Calculated properties

6H-zinc sulfide, Hg-for-Zn substitution (site 1 of 3), 16.7% Hg doping by DD-r2SCANH → calculated largest energy gap near the Fermi level 2.516 eV, calculated occupied-unoccupied gap 2.516 eV; vs lab value: undoped ZnS (6H, P63mc): band gap = 3.84 eV
monoclinic BiSAt (P2_1/m), I-for-At substitution, 1 of 8 replaced by r2SCAN+D3(BJ) → a-axis lattice constant 7.058 Å, cell length b 4.193 Å, unit-cell parameter c 7.390 Å, average distance from the impurity site to the 3 nearest atoms 3.283 Å, relative change in volume per atom -0.514 %
orthorhombic MgCu2SiTe2S2 (Pmn2_1) by r²SCAN → CBM effective mass 0.25 m₀
monoclinic HfSeTe (C2/m), 2D sheet, 2 layers thick by LDA → DOS near EF (about ±0.2 eV) 0.146 states/eV per atom
layered lithium chromium oxide (R-3m), F-for-O substitution, 1 of 14 replaced by mBJ (remark: not the ground state) → calculated largest energy gap near the Fermi level 2.405 eV, calculated occupied-unoccupied gap 0.381 eV
orthorhombic Pt3Au (Cmmm) by LDA → DOS near EF (about ±0.4 eV) 1.191 states/eV per atom
trigonal Pb2CdSe3 (P-3m1), neutral Pb antisite on the Cd site, 24-site supercell, all Δμ = 0 relative to the elemental phases by PBEsol → formation energy E_f 0.01 eV
InSn2, (001) film, about 7 Å thick, with Sb for the outermost Sn by HSE06 (remark: doubtful) → DOS near EF (about ±0.2 eV) 0.553 states/eV per atom
trigonal Ti4Sn2CP (P-3m1), N-for-C substitution, 1 of 4 replaced by r²SCAN → DOS near EF (about ±0.4 eV) 0.600 states/eV per atom
orthorhombic BaHg2 (Imma), Ga-for-Hg substitution, 1 of 16 replaced by HSE06 → substitution energy 0.20 eV
monoclinic AsP5Te6 (Cm) by HSE06+D3(BJ) → calculated bandgap energy 0.00 eV
hexagonal Ba2PtCuSb2 (P-6m2), Ge-for-Sb substitution (next to 3 Pt), 1 of 8 replaced by r²SCAN → substitution energy 0.77 eV
Mg3Cd3Zn2O8 (Amm2), neutral Zn vacancy, 32-atom cell by PBEsol (remark: doubtful: the moment doesn't fit the electron count, so bands are partly filled on this k-mesh) → calculated largest energy gap near the Fermi level 0.805 eV, calculated occupied-unoccupied gap 0.000 eV
chalcopyrite silver indium selenide (I-42d), S-for-Se substitution, 1 of 20 replaced by HISS → calculated largest energy gap near the Fermi level 1.482 eV, calculated occupied-unoccupied gap 1.482 eV; vs lab value: undoped AgInSe2 (chalcopyrite, I-42d): band gap = 1.22 eV (13 K, optical absorption)
MgSnPAs (Cc) by r²SCAN → formation energy per atom -0.41 eV per atom
LaPtAl (Pnma), (001) surface, 15.6 Å film by HSE06 → workfunction 2.74 eV
orthorhombic Y3Ta6ON11 (Amm2), near pair by r2SCAN+rVV10+SOC (remark: doubtful: it includes the strain energy of another functional's geometry) → pair binding energy (negative = bound) 0.054 eV
monoclinic BaTi5O11 (barium pentatitanate) (P2_1/c), neutral Ba vacancy defect, 68-site supercell by r²SCAN → highest spin moment of any atom 0.743 Bohr magnetons
CoV, (110)-oriented film, thickness ~10 Å, Ru replacing the outermost Co atoms by PBEsol → calculated bandgap energy 0.00 eV
cubic PdZn7 (Fm-3m), neutral Pd antisite on the Zn site (next to 2 Pd and 10 Zn), 32-site supercell by r²SCAN → mean outward displacement of first-shell atoms from the defect site -0.002 Å, maximum host-atom displacement Δr_max 0.125 Å
Cd4HgZnSe6 (P3m1), Ag substituting for Cd (site 3 of 4), 1 in 16 by PBEsol (remark: doubtful: the moment doesn't fit the electron count, so bands are partly filled on this k-mesh) → calculated occupied-unoccupied gap 0.000 eV
rocksalt lead selenide, Zn-for-Pb substitution, 1 of 16 replaced by optB88-vdW (remark: doubtful: it includes the strain energy of another functional's geometry) → substitution energy 0.81 eV
Ge11Si (C2), Sn substituting for Ge (site 4 of 8), 1 in 33 by B1WC (remark: doubtful: the step to a band edge, which was taken from another method's bands, may not hold here) → calculated largest energy gap near the Fermi level 0.823 eV, calculated occupied-unoccupied gap 0.823 eV
monoclinic Tl2HgBr4 (C2/m), (001) slab, 7.4 Å thick film by BEEF-vdW → VBM depth below vacuum 6.02 eV
cubic Cu6InO8 (Fm-3m), C-for-O substitution, 3.12% C doping by HSE06 (remark: doubtful: the k-mesh, or the interpolation on it, may be too coarse) → DOS near EF (about ±0.4 eV) 0.293 states/eV per atom
Rh2ZnSn4 (R-3m) by r2SCAN+SOC → DOS near EF (about ±0.4 eV) 0.409 states/eV per atom
monoclinic Pb7S4Se3 (C2/m), Cl-for-Se substitution (site 2 of 2), 1 of 9 replaced by r²SCAN → a-axis lattice constant 7.461 Å, cell length b 4.277 Å, unit-cell parameter c 24.67 Å, average distance from the impurity site to the 6 nearest atoms 3.185 Å, relative change in volume per atom 0.462 %
RhSbS3, Ir-for-Rh substitution in a sheet, 1 of 8 replaced by optB86b-vdW → VBM depth below vacuum 5.19 eV
Ru2NiCu (P4/mmm), Mn substituting for Cu, 1 in 9 by MS-B86bl → DOS near EF (about ±0.4 eV) 1.142 states/eV per atom, spin polarisation of the electronic states near the Fermi level 1.82 %, highest spin moment of any atom 3.163 Bohr magnetons
RuO2 (P42/mnm) by HSE06 → mean atomic volume 10.2 Å^3/atom; vs lab value: volume = 10.46 Å³/atom (diffraction)
BaCaSb (P4/nmm), (001) surface, 17.6 Å film by vdW-DF2 → calculated bandgap energy 0.00 eV
Hf12Co3Pt (Fm-3) by BEEF-vdW → formation energy per atom -0.07 eV per atom